Simulation summary

According to r²SCAN, Fe2IrNiPt [P4mm, #99] has a ΔHf of -0.15 eV atom⁻¹.
According to HSE06, Ba8Mn13O40Pd3 [P2/m, #10] has a net magnetic moment μ of 0.23 Bohr magnetons per atom.
According to r²SCAN, lithium metaaluminate (LiAlO2) [I-42d, #122] has a r2SCAN high-frequency relative permittivity of 2.68.
According to r²SCAN, sodium zinc antimonide (NaZnSb) [P4/nmm, #129] has a ΔHf of -0.41 eV atom⁻¹.
Experiment gives BaBi2O6 (P-31m) an optical gap of 2.6 eV (diffuse reflectance). At the HSE06 level, BaBi2O6 [P-31m, #162] shows a computed lowest direct bandgap of 2.86 eV.
When TiCl3 (R-3) is measured, the volume is 24.04 Å³/atom (diffraction). At the r²SCAN+U level, titanium(III) chloride (TiCl3) [C2/c, #15] shows a volume of 22.8 Å³ per atom.
According to HSE06, monoclinic lanthanum cobalt manganite has a ΔHf of -2.69 eV atom⁻¹.
At the r²SCAN+D4 level, C2NS2Cl3 [P-1] shows a mean refractive index change per unit pressure of 103.13 10⁻³ per GPa, a maximum acousto-optical figure of merit n⁶p²/(ρv³) for longitudinal sound waves of 280.91 10⁻¹⁵ s³/kg and a maximum Brillouin figure of merit n⁷p²/(ρv) of 3521.8 10⁻⁹ m² s/kg.
According to r²SCAN+rVV10, Bi2O5V [I4mm, #107] has a ΔHf of -1.83 eV atom⁻¹.
At the r²SCAN+rVV10 level, ordered Hg0.5Zn0.5S [I-42d, #122] shows a net magnetic moment μ of 0.00 Bohr magnetons per atom.
According to HSE06, Al2Na2O9Ti3 [P-3m1, #164] has a computed VBM–CBM gap of 0.88 eV.
When CoO(OH) (P63/mmc) is measured, the volume is 7.77 Å³/atom (diffraction). According to r²SCAN+U, cobalt(III) oxyhydroxide (CoO(OH)) [Cmc21, #36] (NM calculation) has a volume of 7.9 Å³ per atom.
According to r²SCAN+U, FeGeO3 clinopyroxene [C2/c] has a largest atomic magnetic moment of 3.49 μ_B, a net magnetization of 0.00 T and a ferromagnetic stabilization energy relative to the lowest competing magnetic order of -3 meV per magnetic atom.
At the r²SCAN+U+rVV10 level, Cs2F5Mn [Cmc21, #36] shows a ΔHf of -2.99 eV atom⁻¹.
According to r²SCAN, Cu2Mg3S4 [R-3m] has a ΔHf of -1.16 eV atom⁻¹.
According to HSE06, tantalum oxytrifluoride (TaOF3) [Cmcm, #63] has a computed lowest direct bandgap of 4.85 eV.